First-principles data

In5PAs3Sb [R3m]
functional: PET-OMat-S (machine-learned potential)
remark: without LO-TO splitting
top zone-centre optical mode: 288 cm-1

SrLa2PbO6 [R-3], on the lattice of SrLa2SnO6
functional: GGA-PBEsol
remark: without LO-TO splitting
top zone-centre optical mode: 594 cm-1

BiCuO2 [P63/mmc]
functional: AM05
volume: 17.1 Å3/atom

Zn2HgCdSe4 [Cm], +2% uniaxial deformation along [100]
functional: GGA-PBEsol
lowest zone-centre optic mode frequency (negative when imaginary): 24.51 cm-1

MoHfSi [P-62m]
functional: HSE
stiffness matrix element C33: 266.5 GPa
stiffness matrix element C44: 117.9 GPa
VRH Poisson's ratio: 0.295
longitudinal wave velocity of the polycrystalline aggregate: 5.574 km s⁻¹
polycrystalline transverse sound velocity: 3.006 km s⁻¹
Debye temperature from elastic constants: 393.4 K

InAg2NaCl6 [R3]
functional: r2SCAN+SOC
formation enthalpy: -1.23 eV/atom

GaNiIr2 [P4/mmm]
functional: GGA-PBEsol
lowest zone-centre optic mode frequency (negative when imaginary): 65.87 cm-1

Lu4NO3 [Pm-3m]
functional: OFR2
theoretical VBM–CBM gap: 0.00 eV

Ga4InP5 [R3m], +2% uniaxial deformation along [0001]
functional: SG4
ΔE vs. the undeformed cell: 3.689 meV per atom
uniaxial stress σ (positive in tension): 2.919 GPa

TlAgSTe [I212121]
functional: GGA-PBEsol
lowest zone-centre optic mode frequency (negative when imaginary): 21.64 cm-1

AgAlTe2 [I-42d], -1.6% biaxial strain in the (110) plane
functional: GGA-PBEsol
remark: without LO-TO splitting
top zone-centre optical mode: 316 cm-1

RhScLiP [F-43m]
functional: r²SCAN
D_calc: 5.586 g/cm³
average nearest-neighbor distance ⟨d_NN⟩: 2.618 angstrom
unit-cell edge length a: 6.045 angstrom
average nearest-neighbor distance at the 8-coordinate P site: 2.618 angstrom

Sr3AsBr3 [Pm-3m]
functional: SG4
stiffness matrix element C44: 13.12 GPa
VRH Poisson's ratio: 0.242
longitudinal wave velocity of the polycrystalline aggregate: 3.792 km s⁻¹
polycrystalline transverse sound velocity: 2.213 km s⁻¹
Debye temperature from elastic constants: 225.6 K

ZrRb2Cl2Br4 [C2/m], ε = +2% along [010], all other strain components zero
functional: r²SCAN
average nearest-neighbor distance ⟨d_NN⟩: 2.762 angstrom
smallest first-neighbour distance of bromine: 2.650 angstrom
largest Br–ligand distance in the first coordination shell: 2.650 angstrom

B2NP [P3m1], +3% equibiaxial strain in (11-20), other strain components zero
functional: r²SCAN
ΔE vs. the undeformed cell: 27.45 meV per atom
average in-plane stress (σ_xx + σ_yy)/2 (tensile > 0): 15.62 GPa

ScAgSSe [Cm], -2% biaxial strain in the (010) plane
functional: r²SCAN
remark: without LO-TO splitting
top zone-centre optical mode: 313 cm-1

Sn2GeSTe2 [P3m1]
functional: PET-MAD-S 1.6 (machine-learned potential)
volume: 29.0 Å3/atom

BaTiO3 [Amm2]
functional: r²SCAN
remark: without LO-TO splitting
top zone-centre optical mode: 545 cm-1
experiment: highest zone-centre phonon 532 cm⁻¹ (Raman scattering)

Ca2Co4Si2GeSb [Amm2]
functional: SCAN+rVV10
density of states within about 0.4 eV of the Fermi energy: 0.491 states/eV per atom

Ti4AlC2S [P-6m2]
functional: HSE
formation enthalpy: -1.14 eV/atom

AuBa2As [Fm-3m]
functional: PET-OMAD-S (machine-learned potential)
direction-averaged lattice contribution to the thermal conductivity at 300 K: 0.734 W m⁻¹ K⁻¹
orientation-averaged phonon thermal conductivity at 300 K for isotopically pure material: 0.735 W m⁻¹ K⁻¹

ZnMo2 [P-3m1]
functional: SevenNet-l3i5 (machine-learned potential)
remark: without LO-TO splitting
top zone-centre optical mode: 208 cm-1

Pb7Si [P-43m]
functional: r²SCAN
formation enthalpy: 0.25 eV/atom

rutile-type silica
functional: r²SCAN
unit-cell edge length a: 4.185 angstrom
cell length c: 2.669 angstrom
D_calc: 4.269 g/cm³
average nearest-neighbor distance ⟨d_NN⟩: 1.760 angstrom
experiment: a = 4.178 Å (stishovite, 296 K, X-ray diffraction), density 4.3 g/cm³ (stishovite)

AlAg8 [I4/mmm], +3% equibiaxial strain in (110), other strain components zero
functional: SevenNet-l3i5 (machine-learned potential)
lowest zone-centre optic mode frequency (negative when imaginary): 58.87 cm-1

Mg3HgO4 [Cmmm]
functional: revTPSS
volume: 10.9 Å3/atom

PtNa2I6 [R-3], +1.5% uniaxial deformation along [11-20]
functional: PET-OMat-S+D3(BJ) (machine-learned potential)
remark: without LO-TO splitting
top zone-centre optical mode: 173 cm-1

MgTiF6 (magnesium hexafluorotitanate) [Fm-3m]
functional: HISS
theoretical VBM–CBM gap: 7.89 eV

Cr3Si-type SnMo3, biaxially strained by -1.6% in the (110) plane
functional: GGA-PBEsol
remark: without LO-TO splitting
top zone-centre optical mode: 261 cm-1

In2Al3As3Bi2 [R3m]
functional: GGA-PBEsol
formation enthalpy: -0.08 eV/atom

Ti2WSi6 [C222], in the WMo2Si6 lattice
functional: SCAN
density of states within about 0.2 eV of the Fermi energy: 0.276 states/eV per atom

FeB2 (iron diboride) [Pmmn]
functional: LDA
formation enthalpy: -0.32 eV/atom